We ran SevenNet-0 (machine-learned potential) on intermetallic NiCu4Al2 [R-3m] and found that its E_form is -0.1 eV/atom. When CsRb3Cd4O2Te4 [P1] is calculated with PBEsol, the V/N is 31 Å³ per atom. When ordered In0.25Sc0.25Al0.5N [I-4m2] is calculated with r2SCAN, the V/N is 10 Å³ per atom. When intermetallic CrPd5Cu2 [I4/mmm] is calculated with BEEF-vdW (remark: not the ground state), the V/N is 15 Å³ per atom. When intermetallic RhPtCuAl6 [P4mm] is calculated with LDA, the near-Fermi-level density of states (DOS, window half-width ≈ 0.2 eV) is 0.437 states/eV per atom. When Cs3SO4H [P-43m] (+2% uniaxial strain along [111], other dimensions held) is calculated with PET-OMat-S (machine-learned potential), the E_strain is 1.043 meV per atom and the longitudinal stress in uniaxial tension (+) or compression (−) is 0.635 GPa. We ran r2SCAN on the palladium platinum nickel germanide PdPt2NiGe2 [P3m1] (uniaxially strained by +3% along [1-100], zero transverse strain) and found that its near-Fermi-level density of states (DOS, window half-width ≈ 0.2 eV) is 0.382 states/eV per atom, its E_strain is 9.821 meV per atom and its longitudinal stress in uniaxial tension (+) or compression (−) is 6.899 GPa. We ran PBEsol+DMFT on HfZr2Ni4Ge4 [Immm] (-0.5% uniaxial strain along [100]) and found that its largest long-lived d-shell local moment in the paramagnetic state is 0.055 Bohr magnetons, its max. d-shell μ_inst is 1.001 Bohr magnetons and its mass enhancement m*/m is 1.199. We ran r2SCAN+D3(BJ) on C10H4N2S2 [P21/c] (+2% biaxial strain in the (010) plane) and found that its V/N is 12 Å³ per atom. In the lab, unstrained C10H4N2S2 (P21/c) shows a volume of 12.86 Å³/atom (293 K, diffraction). When the silver aluminum selenide AgAlSe2 [P-4m2] (ε_biax = +1.5% in the (001) plane) is calculated with r2SCAN, the E_onset (α = 10 μm⁻¹) is 3.152 eV, the R at 589 nm is 21.22 %, the refractive index at a wavelength of 589 nm is 2.699, the 589 nm extinction coefficient is 0.146, the refractive index at a wavelength of 193 nm is 2.321 and the 193 nm extinction coefficient is 1.879. In the lab, unstrained AgAlSe2 (chalcopyrite, I-42d) shows a refractive index of 2.47. When the lanthanum molybdenum nitride LaMoN3 [P21/m] (ε_biax = +2% in the (001) plane) is calculated with r2SCAN, the theoretical bandgap is 1.7 eV. When the titanium chromium germanide Ti3CrGe4 [R-3m] is calculated with PBEsol, the near-Fermi-level density of states (DOS, window half-width ≈ 0.2 eV) is 0.459 states/eV per atom, the spin polarization near the Fermi level is 13.67 % and the maximum local spin moment is 2.075 Bohr magnetons. We ran HSE06 on CdPb5Se3Te3 [P3m1] (ε_biax = -4.5% in the (11-20) plane) and found that its strain perpendicular to the (11-20) plane is 4.967 %. When LiZr3O6 [Cm] is calculated with r2SCAN, the E_form is -3.4 eV/atom. We ran PET-OMat-S (machine-learned potential) on intermetallic ZrFe2Sn [Fm-3m] and found that its frequency of the lowest Γ-point optical mode (negative values denote imaginary frequencies) is 196.1 1/cm. We ran HSE06 on intermetallic YCrRh6 [P4/mmm] and found that its V/N is 14 Å³ per atom. When intermetallic Fe4PtPd3 [P4/mmm] is calculated with PBEsol+DMFT, the theoretical bandgap is 0.0 eV. When MoNb2Se4Te2 [P3m1] (uniaxially strained by -1.5% along [1-100], zero transverse strain) is calculated with OFR2, the near-Fermi-level density of states (DOS, window half-width ≈ 0.2 eV) is 0.784 states/eV per atom. When intermetallic Nb8Mo6FeNi [Fmmm] (under 12 GPa) is calculated with r2SCAN, the maximum distance from Ni to its first-shell neighbors is 3.157 angstrom and the volumetric strain is -4.830 %. We ran PBEsol on the silver copper oxide AgCu2O4 [P-1] (P-1 ordered phase, 67% dissimilar pairs) and found that its V/N is 13 Å³ per atom. When the lithium titanium niobium oxide Li2Ti7Nb6O30 [P3] (-3% strain applied along the [1-100] axis) is calculated with DD-PBE0, the theoretical bandgap is 4.2 eV. We ran optB88-vdW on CsCl-type AlIr (ε_biax = +0.75% in the (111) plane) and found that its E_strain is 1.993 meV per atom and its average in-plane normal stress (+ tensile, − compressive) is 2.781 GPa. When the lithium ytterbium silver antimonide LiYbAg2Sb2 [P-3m1] (ε_biax = -3% in the (0001) plane) is calculated with PBEsol (remark: doubtful: the average over energy may be far from the value at the Fermi level itself, and can even change the other way), the near-Fermi-level density of states (DOS, window half-width ≈ 0.2 eV) is 1.058 states/eV per atom. We ran MACE-MPA-0 (machine-learned potential) on intermetallic RhCo2Pt2Al5 [P4/mmm] (remark: without LO-TO splitting) and found that its highest optical phonon frequency at Γ is 352 1/cm.